How well do first-principles methods describe C8H6Br2CuN2 (C2/m)?

### Volume
| source | value | notes |
|---|---|---|
| lab | 11.80 Å³/atom | 138 K, diffraction |
| r²SCAN+rVV10 | 11.47 Å³/atom | calculated |